Computed values

When NiCoSi (F-43m) is calculated with DFT-PBE, the average Fermi velocity is 2.599 10⁵ m/s.
When Hf2Ti5N7 (Immm) (-2.4% biaxial strain in the (001) plane) is calculated with DFT-PBEsol, the cell volume per atom is 10 Å³/atom.
We ran DFT-PBEsol on TiSi3C4 (P-4m2) (-1.2% strain applied along the [001] axis) and found that its avg. transverse strain εT is 0.361 %.
When double perovskite Cs2CuBiCl6 (Fm-3m) (P = 2 GPa) is calculated with PBE+D3, the effective mass of electrons is 0.38 mₑ.
When Ta2MoOs (Fm-3m) (-1.5% biaxial strain parallel to (001)) is calculated with DFT-PBEsol, the computed energy gap is 0.0 eV.
We ran SevenNet-l3i5+D3(BJ) (machine-learned potential) on ScLaBiFeO6 (R3) and found that its polycrystalline shear modulus in the Voigt-Reuss-Hill approximation is 60.08 GPa, its Hill-averaged Young's modulus is 141.3 GPa, its elastic constant C11 is 195.0 GPa, its elastic constant C12 is 66.96 GPa, its elastic constant C13 is 24.16 GPa and its elastic constant C33 is 92.69 GPa.
We ran DFT-PBEsol on PtInAl (F-43m) and found that its lowest zone-center optical phonon frequency (negative if imaginary) is 163.9 1/cm.
When η2-AlCu (C2/m) (-2.4% biaxial strain parallel to (100)) is calculated with EAM (force field), the cell volume per atom is 13 Å³/atom. In experiments on unstrained AlCu (C2/m), the volume is 14.03 Å³/atom (diffraction).